Calculated properties

Task: estimate the AM05 result for magnesium silicide (Mg2Si) (Fm-3m, cubic).
Answer: lowest optical phonon at the zone centre (negative if imaginary) 277.3 cm⁻¹

Task: estimate the GW (G0W0@PBE) result for ordered Ga0.5Al0.5N (P3m1, trigonal) (uniaxial strain ∥ [0001]: +1%).
Answer: calculated band gap 4.05 eV

Task: estimate the HSE06@PBE result for a sheet of In3GaSe3S (-0.75% biaxial strain in its plane).
Answer: calculated band gap 2.60 eV

Q: What does DFT (PBE) give for cubic SrTiO3 (Pm-3m) (+3% uniaxial strain along [001])?
A: The calculated band gap is 1.75 eV.
Experimentally, unstrained SrTiO3 (Pm-3m) has a band gap of 3.2 eV (bulk).

Task: estimate the HSE06@PBE result for Ge2SiN4 (Cc, monoclinic) (+3% (100) biaxial strain).
Answer: calculated band gap 3.54 eV

Q: What does hybrid DFT (HSE06) give for TiZrPbSrO6 (P4mm, tetragonal) (lattice parameters set to BaPbZrTiO6 values)?
A: The calculated band gap is 3.30 eV.

Q: What does B3LYP give for ordered Mo0.5W0.5S0.5Se1.5 (P3m1, trigonal) (uniaxially strained by +3% along [0001], zero transverse strain)?
A: The calculated smallest direct gap is 1.795 eV.

Task: estimate the DFT (PBEsol) result for monoclinic TaBiBa2O6.
Answer: energy relative to the Amm2 structure -124.7 meV/atom

Q: What does DFT (PBEsol) give for barium manganese iron oxide (Ba2MnFeO6) (P4/mmm, tetragonal) (uniaxial strain ∥ [100]: -2.4%)?
A: The net magnetic moment is 0.68 μB/atom.

Task: estimate the DFT (PBEsol) result for lead cadmium sulfide (PbCdS2) (P4/mmm, tetragonal).
Answer: volume 22.8 Å³/atom

Task: estimate the DFT (PBEsol) result for the Mg-Pd compound MgPd3 (Pm-3m, cubic) (lattice parameters set to MgPb3 values).
Answer: elastic constant C11 -17.40 GPa, elastic constant C12 -20.38 GPa and elastic constant C44 -3.86 GPa

Task: estimate the DFT (PBEsol) result for lead tin titanium oxide (Pb2SnTiO6) (P4mm, tetragonal).
Answer: calculated smallest direct gap 1.997 eV

Q: What does DFT (PBEsol) give for silver cadmium manganese chloride (Ag2CdMnCl6) (R3, rhombohedral)?
A: The formation energy is -0.81 eV/atom.

Task: estimate the DFT (PBEsol) result for palladium nickel platinum germanide (Pd2NiPtGe4) (Pm, monoclinic).
Answer: lattice constant a 5.617 Å, lattice constant b 3.578 Å, lattice constant c 6.079 Å, density 10.29 g/cm³, mean distance to the nearest neighbour 2.438 Å and β of the conventional cell 90.09 °

Q: What does DFT (PBE) give for lanthanum gold titanium oxide (LaAuTi2O6) (P4/mmm, tetragonal)?
A: The density is 7.280 g/cm³, the mean distance to the nearest neighbour is 2.107 Å, the lattice constant a is 3.889 Å, the lattice constant c is 7.956 Å and the mean distance from the Au site to its 12 nearest neighbours is 2.865 Å.

Task: estimate the PET-OMAD-S (machine-learned potential) result for a free-standing 2D crystal of GeSe (remark: without LO-TO splitting).
Answer: highest zone-center phonon frequency 229 cm-1

Task: estimate the PET-OMat-S (machine-learned potential) result for zinc blende InP (-1% (001) biaxial strain) (remark: without LO-TO splitting).
Answer: highest zone-center phonon frequency 289 cm-1
Experimentally, unstrained InP (zinc blende, F-43m) has a highest zone-centre phonon of 302 cm⁻¹ (confocal micro-Raman).

Q: What does DFT (PBE) give for NbSiC2 (R3m, rhombohedral) ([11-20]–[1-100] shear strain: +5.4%)?
A: The calculated band gap is 0.00 eV.

Task: estimate the DFT (r2SCAN) result for the Li-Cd compound LiCd3 (Pm-3m, cubic).
Answer: elastic constant C44 21.87 GPa, Poisson's ratio (Hill average) 0.353, longitudinal speed of sound in a polycrystal 3.027 km/s, transverse speed of sound in a polycrystal 1.444 km/s and elastic Debye temperature 178.2 K

Task: estimate the PET-OMat-S (machine-learned potential) result for rutile MnF2 (P42/mnm).
Answer: volume 13.8 Å³/atom
In the lab, it shows a volume of 13.11 Å³/atom (diffraction).

Q: What does DFT (PBEsol) give for TiPt2NiSi4 (Pm) (+2% biaxial strain in the (010) plane)?
A: The density of states within about 0.2 eV of the Fermi level is 0.618 states/eV per atom, the energy relative to the unstrained cell is 6.051 meV/atom and the mean in-plane stress, positive in tension is 3.165 GPa.

Task: estimate the DFT (PBE) result for ordered Ba0.5Ca0.5TiO3 (P4mm, tetragonal) (remark: doubtful).
Answer: mean electron effective mass 0.71 m_e

Q: What does DFT (PBE) give for hafnium molybdenum nitride (HfMoN2) (P3m1, trigonal) (lattice parameters set to TiMoN2 values)?
A: The density of states within about 0.2 eV of the Fermi level is 0.364 states/eV per atom and the mean Fermi velocity is 2.432 10⁵ m/s.

Task: estimate the rev-vdW-DF2 result for InB2N3 (Fmm2, orthorhombic).
Answer: calculated band gap 2.06 eV